{"formula": "tetragonal Fe2CaSiP", "sg": "I4mm", "xc": "PBEsol+DMFT", "long-time d-shell moment in the paramagnet (maximum over sites) [Bohr magnetons]": 0.311, "highest instantaneous on-site magnetic moment of the d electrons [Bohr magnetons]": 1.682, "m*/m_band": 1.427}
{"formula": "Na2ZnSiSe4", "sg": "I-42m", "xc": "N12", "formation energy per atom [eV atom⁻¹]": -0.7}
{"formula": "trigonal TaSnGe2", "sg": "P3m1", "xc": "revTPSS", "N(E) within ~0.4 eV of EF [states/eV per atom]": 0.517}
{"formula": "LiHgBiF6", "sg": "P3", "case": "+1% uniaxial strain along [0001]", "xc": "r²SCAN", "remark": "without LO-TO splitting", "highest Γ-point phonon frequency [cm⁻¹]": 415}
{"formula": "AlIn3N4", "sg": "P-43m", "xc": "PBEsol", "Voigt–Reuss–Hill shear modulus [GPa]": 64.62, "E_Hill [GPa]": 169.5, "maximum zone-centre phonon frequency ω_max of the modelled cell [cm⁻¹]": 631.8, "excess enthalpy over a mechanical mixture of F-43m AlN and F-43m InN [meV per atom]": 32.84, "Poisson's ratio (Hill)": 0.312, "empirically estimated Vickers hardness [GPa]": 9.758}
{"formula": "fcc Pt", "case": "-0.5% biaxial strain in the (110) plane", "xc": "r2SCAN+SOC", "calculated bandgap energy [eV]": 0.0, "experimental value": "unstrained Pt (Fm-3m): band gap 0 eV (a metal, no gap)"}
{"formula": "rhombohedral SnCdPb2Te4", "sg": "R3m", "xc": "HSE06", "calculated lowest direct bandgap [eV]": 0.874}
{"formula": "tetragonal Al2GaPtCa", "sg": "I4mm", "xc": "WC", "formation energy per atom [eV atom⁻¹]": -0.7}